GaNbO4 [F-43m] / HSE06 / calculated smallest direct gap 6.591 eV
BaSrScNbO6 [Cm] / RS-DDH / calculated smallest direct gap 4.874 eV
HCFC-31 [P2$_1$, monoclinic], under 1 GPa pressure / DD-PBE0 / calculated smallest direct gap 10.68 eV
Hf$_2$ZrTe$_3$H$_6$ [Cm, monoclinic] / HISS+SOC / calculated smallest direct gap 1.493 eV
stibnite Sb2S3 [Pnma], +2% uniaxial strain along [001] / r2SCAN+D3(BJ) / calculated smallest direct gap 1.633 eV [experimental value: unstrained Sb2S3 (Pnma): smallest direct gap = 1.72 eV (single crystal, optical absorption)]
Pb4HgS2Se3 [R3m] / vdW-DF2 / calculated smallest direct gap 0.459 eV
titanium dioxide [P3$_2$21, trigonal] / HSE06 / calculated smallest direct gap 5.153 eV [experimental value: TiO2 (anatase, I41/amd): smallest direct gap = 3.98 eV (experiment quoted from earlier work)]
Ga5P4Sb [Imm2], +1% biaxial strain in the (100) plane / HSE06 / calculated smallest direct gap 1.306 eV / energy relative to the unstrained cell 2.391 meV/atom / mean in-plane stress, positive in tension 1.726 GPa
CdCu2GeSSe3 [Cm], under an applied pressure of 2 GPa / HSE12s / calculated smallest direct gap 1.330 eV
NaLi$_2$P [R3m, rhombohedral] / TASK / calculated smallest direct gap 2.094 eV
KCl$_2$ [C2/m, monoclinic] / HISS / calculated smallest direct gap 5.187 eV
WMo$_2$S$_2$Se$_4$ [Cm, monoclinic] / optB88-vdW / calculated smallest direct gap 1.282 eV
SrO [P63/mmc], started as wurtzite / LDA / calculated smallest direct gap 2.597 eV [experimental value: SrO (NaCl structure, Fm-3m): smallest direct gap = 5.79 eV (2 K, at X)]
LiZrRuBi [F$\bar{4}$3m, cubic] / rSCAN / calculated smallest direct gap 1.369 eV
Sc$_2$BaSnO$_6$ [R3, rhombohedral], constrained to the Sc$_2$PbSnO$_6$ lattice / HISS+SOC / calculated smallest direct gap 5.604 eV
ScInSb$_2$S$_6$ [R3m, rhombohedral], +3% biaxial strain in (0001), no Poisson relaxation / PBE0 / calculated smallest direct gap 1.821 eV